Computed values

strontium hafnium ruthenium oxide Sr2HfRuO6 [P4/mmm] | PBEsol (remark: doubtful: it includes the strain energy of another functional's geometry) | energy of formation -2.7 eV per atom
cubic NbRu$_{2}$Ti [No. 225] | PBEsol | energy of formation -0.5 eV per atom
Nb2S3Se [Pm] | PBE+D3(BJ) | energy of formation -1.1 eV per atom
trigonal Pb$_{2}$CdI$_{6}$ [No. 156] | SevenNet-l3i5+D3(BJ) (machine-learned potential) | energy of formation -0.9 eV per atom
rhombohedral TaNb$_{2}$WB$_{4}$ [No. 160] | PET-OMAD-S (machine-learned potential) | energy of formation -0.5 eV per atom
trigonal SrTiI$_{2}$ [No. 164] | LDA (remark: doubtful: it includes the strain energy of another functional's geometry) | energy of formation -0.9 eV per atom
monoclinic HfTi$_{2}$VN$_{4}$ [No. 10] | AM05 (remark: doubtful) | energy of formation -1.9 eV per atom
B2 AlRu | RPBE | energy of formation -0.6 eV per atom [experiment: formation enthalpy = -124.1 kJ/mol (powder, direct synthesis calorimetry)]
hexagonal nickel selenide | LAK (remark: doubtful: it includes the strain energy of another functional's geometry) | energy of formation -0.1 eV per atom [experiment: NiSe (phase not stated): formation enthalpy = -74.9 kJ/mol (298 K)]
tetragonal BaSnO$_{2}$Cl$_{2}$ [No. 99] | PBEsol | energy of formation -1.7 eV per atom
rhombohedral In$_{6}$GaSb$_{7}$ [No. 160] | PET-OMAD-S (machine-learned potential) | energy of formation -0.1 eV per atom
hexagonal Ru$_{2}$Co$_{3}$Ag$_{5}$ [No. 187] | PBE | energy of formation 0.2 eV per atom
trigonal ordered Cd$_{0.5}$Hg$_{0.5}$S [No. 156] | optB88-vdW | energy of formation -0.6 eV per atom
orthorhombic Pb$_{3}$HfTi$_{2}$O$_{9}$ [No. 65] | r²SCAN | energy of formation -2.6 eV per atom
Ir2NiSi6 [P-3m1] | PET-OMat-S (machine-learned potential) | energy of formation -0.4 eV per atom
trigonal HgMnS$_{2}$ [No. 156] | WC (remark: not the ground state; doubtful: it includes the strain energy of another functional's geometry) | energy of formation -0.3 eV per atom
rhombohedral yttrium scandate [No. 167] | PBEsol | energy of formation -3.6 eV per atom
W3Ge2Si4 [Fmm2] | PBEsol | energy of formation -0.3 eV per atom
hexagonal Be$_{3}$InPBi$_{2}$ [No. 187] | PBE | energy of formation 0.2 eV per atom
Hf3ZrSe8 [P-42m] | SevenNet-l3i5 (machine-learned potential) | energy of formation -1.1 eV per atom
MnCoNiSi [F-43m] | PBE | energy of formation -0.3 eV per atom
rhombohedral ordered In$_{0.8}$Ga$_{0.2}$P [No. 160] | r²SCAN (remark: doubtful: it includes the strain energy of another functional's geometry) | energy of formation -0.4 eV per atom
tetragonal KScN$_{2}$I$_{2}$ [No. 127] | TPSS (remark: doubtful: it includes the strain energy of another functional's geometry) | energy of formation -0.9 eV per atom
orthorhombic Ag$_{3}$Cu$_{2}$NiSn$_{2}$ [No. 25] | MACE-MPA-0 (machine-learned potential) | energy of formation 0.0 eV per atom